Calculated properties

When SrV3O7 (space group Pmmn) is calculated with r2SCANh, the calculated smallest direct gap is 3.04 eV, the crystallographic density D$_{x}$ is 3.95 g/cm3 and the energy relative to the most stable decomposition products is 0 meV per atom.
We ran DFT-r2SCAN on CaAl$_{2}$Si$_{2}$ (space group P$\bar{3}$m1) and found that its mean atomic volume is 21.1 Å^3/atom. When CaAl2Si2 (P-3m1) is measured, the volume is 21.11 Å³/atom (diffraction).
When ZrMnSi (space group Pnma) is calculated with DFT-r2SCAN, the bulk modulus is 128 GPa.
When NaMgSb (space group P4/nmm) is calculated with DFT-r2SCAN, the shear elastic modulus is 18 GPa and the Young's modulus is 44 GPa.
When layered antiperovskite Li$_{7}$O$_{2}$Br$_{3}$ (space group I4/mmm) is calculated with DFT-r2SCAN, the crystallographic density D$_{x}$ is 3.18 g/cm3, the energy relative to the most stable decomposition products is 23 meV per atom and the energy of cohesion is 3.57 eV/atom.
We ran DFT-r2SCAN on ScAsO$_{3}$ (space group R3m) and found that its mean atomic volume is 14.5 Å^3/atom.
We ran r2SCAN+rVV10 on the (01-12) surface of SiTe (space group R3m) and found that its γ$_{surf}$ is 0.40 J/m2.
We ran r2SCAN+rVV10 on MnTeS (space group P3m1) and found that its largest local moment is 3.37 Bohr magnetons, its μ$_{0M}$ is 0.55 T, its absolute DOS spin polarization at E$_{F}$ is 68 % and its magnetic energy difference ΔE = E$_{other}$ − E$_{FM}$ (lowest-energy other order) is 38 meV per magnetic atom.
When Ni3AlO6 (space group R3) (double counting: following, bands: pbesol, kelvin: 600) is calculated with PBEsol+DMFT at 600 K, the magnetic-ion contribution to the states at the poorer edge of that gap is 0.00 %.
When tetragonal Na3PS4 (space group P-421c) is calculated with diffusion Monte Carlo on cohesion (with LDA's fixed nodes), the DMC cohesive energy is 3.33 eV/atom.
We ran DFT-r2SCAN on the (012) surface of Na13Pb2 (space group P-1) and found that its γ$_{surf}$ is 0.27 J/m2.
When ZnSn(BO3)2 (space group R-3) is calculated with DFT-r2SCAN, the net magnetic moment μ is 0.00 μB/atom.